First-principles data

PET-OMAD-S (machine-learned potential) predicts that CdGeAs₂ (No. 39) has an enthalpy of formation of -0.03 eV per atom. When CdGeAs2 (I-42d) is measured, the formation enthalpy is -64.8 kJ/mol.
GGA-PBE gives MgPt (No. 221) (remark: doubtful: it includes the strain energy of another functional's geometry) an enthalpy of formation of -0.81 eV per atom. Measurements on MgPt (P213) find a formation enthalpy of -157 kJ/mol (give or take 0.022, at 298 K, by solution calorimetry).
GGA-PBE gives Ba₂Zr₂N₃F₃ (No. 115) an enthalpy of formation of -2.26 eV per atom.
MACE-MPA-0 (machine-learned potential) predicts that GeHf₅N₈ (No. 216) has an enthalpy of formation of -1.41 eV per atom.
SevenNet-0 (machine-learned potential) predicts that BaInO2I (Cmcm) has an enthalpy of formation of -1.90 eV per atom.
r²SCAN+D3(BJ) gives ZrPtAs₂Cl₂ (No. 10) an enthalpy of formation of -0.60 eV per atom.
r²SCAN+D3(BJ) gives Al₂TeSe (No. 186) an enthalpy of formation of -0.58 eV per atom.
PET-MAD-S 1.6 (machine-learned potential) predicts that ZrTa₃Si₂ (No. 26) has an enthalpy of formation of -0.65 eV per atom.